Simulation summary

compound  space group  case  measured  functional  cell volume per atom [Å^3/atom]
zincblende AgI  -  zinc-blende starting geometry  volume 34.31 Å³/atom (diffraction)  GGA-PBEsol  34
HfTiO4  Pmn21  +0.75% biaxial strain in the (001) plane  -  GGA-PBEsol  19
Ba2ZrSnO6  Fm-3m, no. 225  -  -  rigid-ion Morse (force field)  14
CuNiSb2  P-3m1, no. 164  -  volume 18.26 Å³/atom (diffraction)  GGA-PBE  19
FeCo2Ni3  P2/m, no. 10  -  -  EAM (force field)  11
MgSiO3  C2/m  -1% biaxial strain in the (001) plane  unstrained MgSiO3 (Pbca): volume 10.43 Å³/atom (diffraction)  GGA-PBEsol  9
Li5AgCl6  C2/m, no. 12  under biaxial strain of +1% in the (010) plane  -  PET-OMAD-S+D3(BJ) (machine-learned potential)  16
Zn5S3Se2  R3m  -1% uniaxial strain along [1-100]  -  PET-MAD-S 1.6 (machine-learned potential)  21
Fe8Co7Ni  P4/mmm  -3% biaxial strain in the (001) plane  -  GGA-PBE  11
HfSi5N8  Pm, no. 6  -  -  GGA-PBE  12
In4Ga3Sb7  R3m, no. 160  ordered R3m structure with 43% unlike-atom pairs  -  PET-OMAD-S (machine-learned potential)  32
K5LiS6  Amm2, no. 38  -  -  GGA-PBE  30
Nb2MnC2  P4/mbm, no. 127  -  -  GGA-PBE  11
HfZr2VN4  Pmm2, no. 25  +2.4% [010] uniaxial strain  -  GGA-PBE  12
AlBN2  P-6m2  -  -  vdW-DF2  13
BaSrHf2O6  P4/mmm  -  -  LDA+U  14
ordered Ge0.5Si0.5O2  Cmmm, no. 65  -  -  WC  9
YIn2GaO6  R3  -  -  SevenNet-0 (machine-learned potential)  13
Ti3Al  P63/mmc  -0.75% biaxial strain in the (0001) plane  unstrained Ti3Al (P63/mmc): volume 16.72 Å³/atom (300 K, diffraction)  GGA-PBE  17
ZnB4Sn  Pmmm  at 4 GPa  -  GGA-PBEsol  10
Cd2Bi  P63/mmc, no. 194  at a pressure of 6 GPa  -  PET-OMat-S (machine-learned potential)  24
Ni3Pd  Fm-3m  -  -  SevenNet-0 (machine-learned potential)  12
ordered Sc0.75Al0.25N  Pmmm, no. 47  -  -  PET-MAD-S 1.6 (machine-learned potential)  11
LiBiPb2O6  P4/mmm, no. 123  -  -  r²SCAN  15
ordered Mg0.6Cd0.4O  I4/mmm, no. 139  under biaxial strain of -1.2% in the (100) plane  -  GGA-PBEsol  11
ordered Ga0.5Al0.5Bi  P3m1, no. 156  -  -  GGA-PBEsol  32
Sn6C  P-31c, no. 163  -  -  rev-vdW-DF2  24
AlPS4  I222, no. 23  -  AlPS4 (P222): volume 23.99 Å³/atom (diffraction)  r2SCAN+D3(BJ)  24
ordered InP0.5As0.5  P-4m2, no. 115  +2.25% [001] uniaxial strain  -  r²SCAN  27
Ga2Al3As4Sb  R3m, no. 160  -  -  GFN1-xTB (tight binding)  23
CoFe  R-3m, no. 166  -  CoFe (Pm-3m): volume 11.66 Å³/atom (diffraction)  MACE-MPA-0 (machine-learned potential)  12
ordered Sn0.25Si0.25Ge0.5  Fmm2, no. 42  under biaxial strain of +1% in the (001) plane  -  GFN1-xTB (tight binding)  27